Compound & Symmetry & System & Method & Volume per atom [Å3/atom] & measured \\
\hline
tetragonal gold oxide AuO & P4_2/mmc, tetragonal & - & DFT (PBEsol) & 15 & - \\
TaW2C2 & C2/m & - & PET-OMat-S (machine-learned potential) & 12 & - \\
SrCaMgAsBi & Cmc21 & - & vdW-DF3-opt2 & 30 & - \\
orthorhombic GeSi5C2 & Pmm2, orthorhombic & under uniaxial strain of +2.4% in the [100] direction & GFN1-xTB (tight binding) & 16 & - \\
TiRhZn & P4mm & - & HISS & 14 & - \\
cubic hafnium tantalum nitride Hf3TaN & Pm-3m, cubic & - & DFT (r2SCAN) & 18 & - \\
L21 ZrCu2In & - & - & DFT (PBEsol) & 16 & volume = 16.15 Å³/atom (diffraction) \\
monoclinic Ga3BiSeTe5 & Cm, monoclinic & - & DFT (LDA) & 29 & - \\
orthorhombic Sr3SeTe2 & Immm, orthorhombic & - & optPBE-vdW & 36 & - \\
B2 IrAl & - & under uniaxial strain of -0.75% in the [001] direction & PET-OMat-S (machine-learned potential) & 14 & - \\
monoclinic lead cadmium tin selenide Pb2CdSn3Se6 & C2/m, monoclinic & - & MACE-MPA-0 (machine-learned potential) & 28 & - \\
Mg2BiN & R-3m & - & r2SCAN+SOC & 18 & - \\
monoclinic InGaAl4N3P3 & Cm, monoclinic & under uniaxial strain of -1.5% in the [100] direction & DFT (PBEsol) & 16 & - \\
rhombohedral SbN9 & R-3, rhombohedral & under an applied pressure of 4 GPa & rVV10 & 13 & - \\
monoclinic LaSAt & C2/m, monoclinic & - & rVV10 & 37 & - \\
Ni2P & Fm-3m & - & DFT (LDA) & 11 & Ni2P (P-62m): volume = 11.17 Å³/atom (diffraction) \\
Ti2MoAl5 & Pmmm & - & DFT (LDA) & 15 & - \\
monoclinic tungsten titanium nitride WTiN & P2/m, monoclinic & - & r2SCAN+SOC & 12 & - \\
cubic Na3Sb & Fm-3m & - & DFT (r2SCAN) & 26 & Na3Sb (P63/mmc): volume = 29.48 Å³/atom (diffraction) \\
tetragonal YAlO2S & P4mm, tetragonal & - & LAK & 15 & - \\
orthorhombic rubidium palladium oxide Rb2PdO2 & Cmc2_1, orthorhombic & - & MACE-MPA-0 (machine-learned potential) & 20 & - \\
rhombohedral francium bismuth bromide FrBiBr6 & R-3, rhombohedral & - & PET-MAD-S 1.6 (machine-learned potential) & 36 & - \\
Cd2Hg3Zn3S8 & P3m1 & - & Stillinger-Weber (force field) & 23 & - \\
monoclinic Zr2TiSe3H3I3 & Cm, monoclinic & - & DFT (LDA) & 19 & - \\